The (010) surface plane of Cs2Ir2PtGe3 (Cmcm, no. 63) was studied in DFT (PBEsol), where its work function φ equals 1.34 eV.
Within r2SCANh, Ba3WO6 (P21/c, no. 14) is found to have a calculated band gap Eg of 4.10 eV.
Within a learned potential, on a structure that the potential relaxed and DFT didn't, Li3AlS3 (Pnma, no. 62) is found to have a MLIP-relaxed volume (no DFT relaxation) of 18.34 Å³ per atom, a MLFF formation energy E_form of the MLFF-optimised structure without DFT re-optimisation of -1.493 eV atom⁻¹ and an energy relative to competing phases from a machine-learning potential, on a geometry optimized with the potential but not with DFT of 50 meV atom⁻¹.
Ba2Cu2O3 (C2/m) was studied in DFT (r2SCAN), where its equilibrium crystal shape (ECS) elongation equals 1.48, its degree of flatness of the equilibrium particle shape equals 1.04, its Wulff area fraction of the main facet family equals 56 %, its average surface energy γ_avg of the Wulff particle equals 0.47 J m⁻², its E_f of a 5 nm nanoparticle equals -1.749 eV atom⁻¹ and its sphericity Ψ of the equilibrium particle shape equals 0.87.
The (01-12) surface plane of LaAgO2 (R-3m, no. 166) (against: InP) was studied in DFT (r2SCAN), where its ionization potential (semilocal DFT) equals 5.18 eV and its EA (semi-local DFT) equals 1.87 eV.
Cu4FeIn3Te8 (P-4) was studied in DFT (r2SCAN), where its site magnetic moment (max.) equals 3.51 μB, its μ_0M_s equals 0.00 T and its magnetic energy difference ΔE = E_other − EFM (lowest-energy other order) equals -83.5 meV per magnetic atom.
Within DFT (r2SCAN), LaHf2TaC2N2 (R-3m) is found to have an enthalpy of formation of -1.33 eV atom⁻¹.
OsAsS (P21, no. 4) was studied in DFT (r2SCAN), where its calculated direct gap Eg^dir equals 0.71 eV.
Within DFT (r2SCAN), ZnSc4Hf(AsO4)6 (Cm, no. 8) is found to have a calculated direct gap Eg^dir of 3.25 eV.
CdZnBe3S5 (P21, no. 4) was studied in r2SCAN+rVV10, where its total magnetic moment per atom equals 0.00 μB/atom.
Rb3ScAs2 (Ibam, no. 72) was studied in DFT (r2SCAN), where its enthalpy of formation equals -0.85 eV atom⁻¹.
Within DFT (r2SCAN), K4In2O5 (P21/c) is found to have an enthalpy of formation of -1.57 eV atom⁻¹.
Within DFT (r2SCAN), ordered Sn0.875Ge0.125O2 (Immm, no. 71) is found to have a calculated band gap Eg of 1.75 eV.
Pr2RuI2 (P-3m1, no. 164) was studied in r2SCAN+rVV10, where its density ρ equals 6.24 g/cm3, its decomposition energy (negative if stable) equals 225 meV atom⁻¹ and its density of states at the Fermi level equals 0.10 per eV per atom.
Within B3LYP, KTbS2 (R-3m, no. 166) (remark: 4f moments left out) is found to have a total magnetic moment per atom of 0.00 μB/atom.
Na4Mg2SiAs4 (I-42m, no. 121) was studied in DFT (r2SCAN), where its cell volume per atom equals 23.3 Å³ per atom.
The (114) surface plane of Ta4Ni2Rh3Ir7 (P-4m2, no. 115) (spin-unpolarized) was studied in DFT (r2SCAN), where its surface formation energy equals 2.72 J m⁻².
Within DFT (r2SCAN), Y4Hf5N10 (P2/m, no. 10) is found to have a modulus of rigidity (G) of 124 GPa and an elastic modulus of 307 GPa.
Experimentally, YRh2 (Fd-3m) has a volume of 17.49 Å³/atom (diffraction). YRh2 (P63/mmc, no. 194) was studied in DFT (r2SCAN), where its cell volume per atom equals 17.6 Å³ per atom.
Experimentally, BiO(NO3) (phase not stated) has a density of 4.928 g/cm³. Within r2SCAN+rVV10, BiO(NO3) (Aem2, no. 39) is found to have a density ρ of 6.08 g/cm3, a decomposition energy (negative if stable) of 43 meV atom⁻¹ and an atomisation energy per atom of 3.89 eV atom⁻¹.
Zr3Ga (Pmma, no. 51) was studied in DFT (r2SCAN), where its enthalpy of formation equals -0.32 eV atom⁻¹.
ordered InSb0.25P0.75 (I-42m, no. 121) was studied in hybrid DFT (HSE06), where its calculated band gap Eg equals 0.95 eV.
The (021) surface plane of TlGeAsO6 (P2/m, no. 10) was studied in band alignment in G0W0 (on r2SCAN's bands), where its quasiparticle ionisation energy (IE) from G_0W_0 equals 9.39 eV and its G0W0 electron affinity of the most stable surface equals 6.65 eV.
Zr3In2C2 (R-3m) was studied in DFT (r2SCAN), where its enthalpy of formation equals -0.74 eV atom⁻¹.